First-principles data

Crystal  Symmetry  System  experimental value  Functional  Result
Bi2FePdO6  P2_1/c  -  -  r2SCAN+U+rVV10  density 9.13 g/cm3; E_compound − E_competing phases 78 meV/atom
2H-silver aluminate  -  -  -  r2SCAN  bulk modulus B0 175 GPa
LaSi (lanthanum monosilicide)  Cmcm  non-spin-polarized  LaSi (Pnma): volume = 25.16 Å³/atom (diffraction)  r2SCAN  mean atomic volume 25.9 Å^3/atom
Ni11Sb  P-3m1  -  -  r2SCAN  bulk modulus B0 200 GPa